Computed values

Experimentally, C2 N2 S2 Se1 (Pnma) has a = 9.89, b = 13.036, c = 4.423 Å (diffraction, on the paper's own axes). With r2SCAN+D3(BJ), we obtain for C2 N2 S2 Se1 [Pnma] (+3.6% (001) biaxial strain) a lattice parameter a of 9.995 Å, a length of lattice vector b of 13.37 Å, a unit-cell edge length c of 4.167 Å, a volumetric mass density of 2.327 g/cm3, a mean NN distance of 1.462 Å and a minimum first-shell distance around C of 1.163 Å.